{"compound": "SrSnO3", "space_group": "Imma", "method": "LC-ωPBE", "calculated bandgap [eV]": 9.04, "experiment": "SrSnO3 (Pnma): band gap 4.0 eV (approximate value)"}
{"compound": "chalcopyrite ZnSnAs2", "space_group": "No. 122", "system": "+1.5% isotropic strain within the (001) plane", "method": "GGA-PBEsol", "calculated bandgap [eV]": 0.00, "experiment": "unstrained ZnSnAs2 (I-42d): band gap 0.7 eV (polycrystal, thermal gap from Arrhenius slope of high-temperature conductivity)"}
{"compound": "monoclinic Bi2TeSe2", "space_group": "No. 12", "method": "r²SCAN+D3(BJ)", "crystallographic density D_x [g/cm^3]": 7.516, "mean NN distance [Å]": 2.928, "lattice parameter a [Å]": 20.37, "b [Å]": 4.224, "lattice constant c [Å]": 7.297, "angle between the a and c axes of the conventional cell [°]": 98.10, "experiment": "Bi2TeSe2 (skippenite, R-3m): density 7.94 g/cm³ (calculated from X-ray cell)"}
{"compound": "monoclinic CrNi2Te4", "space_group": "No. 12", "method": "PBEsol+DMFT", "max. long-lived d moment (PM state) [Bohr magnetons]": 2.794, "maximum short-time (τ = 0) d-shell moment [Bohr magnetons]": 3.166}
{"compound": "Cd6S5Se", "space_group": "R3m", "system": "at 1 GPa", "method": "r²SCAN", "cell volume per atom [Å3/atom]": 25.6}
{"compound": "trigonal ordered LaPdZn0.5Cd0.5", "space_group": "No. 164", "method": "GGA-PBEsol", "E_form [eV/atom]": -0.58}
{"compound": "hexagonal CsY2TlTe4", "space_group": "No. 187", "system": "(0001) in-plane biaxial strain of +2.4%, no out-of-plane cell relaxation", "method": "r²SCAN", "conduction-band effective mass [mₑ]": 0.60}
{"compound": "Mg2Cd3S3Se2", "space_group": "Imm2", "system": "+0.5% uniaxial strain along [001]", "method": "r²SCAN", "strain energy [meV/atom]": 0.037, "axial stress under uniaxial loading (tensile positive) [GPa]": 0.123}